Computed values

Q: What does GW (G0W0 from PBE) give for hexagonal BN ([1-100] axis strained by +3%, remaining dimensions unchanged)?
A: The calculated energy gap is 4.87 eV.
In experiments on unstrained BN (hexagonal, P63/mmc), the band gap is 6.4 eV (approximate).

Task: estimate the DFT-LDA result for Sn2AsBr (Amm2) (-3% uniaxial strain along [100]).
Answer: calculated energy gap 0.00 eV

Task: estimate the HSE06@PBE result for SnGeTe2 (R-3m).
Answer: calculated energy gap 0.48 eV

Task: estimate the GGA-PBEsol result for AlAuO$_{2}$ (R-3m) (under 6 GPa pressure).
Answer: calculated energy gap 0.00 eV

Task: estimate the GGA-PBEsol result for Al$_{3}$NiRu$_{2}$ (Cmmm) (+0.75% equibiaxial strain in (001)).
Answer: calculated energy gap 0.00 eV

Task: estimate the GGA-PBE result for lithium niobate-type TiMgO$_{3}$.
Answer: calculated energy gap 3.47 eV
Experiment gives TiMgO3 (R-3) a band gap of 3.7 eV (298 K).

Task: estimate the HSE06@PBE result for InS (Pnnm) (P21/c before relaxation).
Answer: calculated energy gap 2.14 eV
As measured, it has a band gap of 2.07 eV (β, orthorhombic, indirect).

Q: What does GGA-PBE give for LuYSi$_{2}$O$_{7}$ (C2)?
A: The calculated energy gap is 4.91 eV.

Q: What does GGA-PBEsol give for HfWZrC$_{3}$ (P3m1)?
A: The calculated energy gap is 0.00 eV.

Task: estimate the rev-vdW-DF2 result for GeSi$_{7}$ (R3) (-1% equibiaxial strain in (0001)).
Answer: calculated energy gap 0.00 eV

Task: estimate the HSE06@PBE result for Al3GaSb4 (P-43m) (+1% biaxial strain in the (001) plane).
Answer: calculated energy gap 0.93 eV

Task: estimate the rev-vdW-DF2 result for BiZnPbCl (P-6m2) (-1% equibiaxial strain in (0001)).
Answer: calculated energy gap 0.00 eV

Q: What does GGA-PBEsol give for CuAgO (Cmcm) (+3% equibiaxial strain in (100))?
A: The calculated energy gap is 0.77 eV.

Q: What does r2SCAN meta-GGA give for SiSe$_{2}$ (Pa-3)?
A: The calculated energy gap is 0.00 eV.
In experiments on SiSe2 (phase not stated), the band gap is 2.4 eV.

Task: estimate the PBEsol+D3(BJ) result for simple cubic Sb (P21/m before relaxation).
Answer: calculated energy gap 0.00 eV
As measured, Sb (amorphous) has a band gap of 0.1 eV.

Q: What does HSE06 hybrid DFT give for Cs$_{2}$GeCl$_{3}$I$_{3}$ (R3m)?
A: The calculated energy gap is 1.09 eV.

Q: What does r2SCANh give for LuGaO$_{3}$ (R3) (keeping the GaScO$_{3}$ lattice)?
A: The calculated energy gap is 5.08 eV.

Q: What does DFT-LDA give for Ti$_{2}$PbSrO$_{6}$ (P4/mmm)?
A: The calculated energy gap is 1.82 eV.
Experimentally, Pb0.5Sr0.5TiO3 (alloy) has an optical gap of 3.55 eV (film).

Task: estimate the SCAN result for SnSi$_{3}$CGe$_{3}$ (Amm2) (+2% [010] uniaxial strain).
Answer: calculated energy gap 0.00 eV

Q: What does HSE06@PBE give for GaIn$_{3}$N$_{4}$ (C2/m)?
A: The calculated energy gap is 1.20 eV.

Task: estimate the PBE+U result for InCu$_{2}$ScO$_{4}$ (C2/m) (+3.6% equibiaxial strain in (100)).
Answer: calculated energy gap 1.10 eV

Task: estimate the HSE06@PBE result for a two-dimensional crystal of ZrNBr.
Answer: calculated energy gap 3.14 eV

Q: What does BLYP give for Au2ZnHfS4 (I-42m)?
A: The calculated energy gap is 0.98 eV.

Task: estimate the r2SCAN+D3(BJ)-ATM result for AgLaOTe (P3m1).
Answer: calculated energy gap 0.00 eV

Task: estimate the GGA-PBE result for Gd$_{2}$O$_{2}$S (P-3m1) (keeping the Lu$_{2}$O$_{2}$S lattice).
Answer: calculated energy gap 2.18 eV
In experiments on unstrained Gd2O2S (P-3m1), the optical gap is 4.6 eV (roughly, at an unstated temperature).

Task: estimate the HSE06@PBE result for Ta$_{2}$Ca$_{2}$O$_{7}$ (Fd-3m) (+0.75% equibiaxial strain in (111)).
Answer: calculated energy gap 4.30 eV

Q: What does GGA-PBE give for SnTiSr$_{2}$O$_{6}$ (Fm-3m) ([110] axis strained by -2.4%, remaining dimensions unchanged)?
A: The calculated energy gap is 3.18 eV.

Q: What does PBE0 give for 4H-Ge ((0001) plane strained biaxially by +2.25%, remaining dimensions unchanged) (remark: doubtful: the step to a band edge, which was taken from another method's bands, may not hold here)?
A: The calculated energy gap is 0.36 eV.

Q: What does RPBE give for WTeO$_{6}$ (I4/m)?
A: The calculated energy gap is 1.04 eV.

Task: estimate the WC result for PtNiSi (P63/mmc) (at 2.5 GPa).
Answer: calculated energy gap 0.00 eV
As measured, PtNiSi (P-62m) at ambient pressure has a band gap of 0 eV (metallic, no gap).

Q: What does r2SCAN meta-GGA give for Mg2Zn2S3Se (P3m1)?
A: The calculated energy gap is 2.57 eV.

Task: estimate the PBE0@PBE result for Sn$_{2}$GeSiO$_{8}$ (Cmmm) (-0.5% equibiaxial strain in (010)).
Answer: calculated energy gap 4.16 eV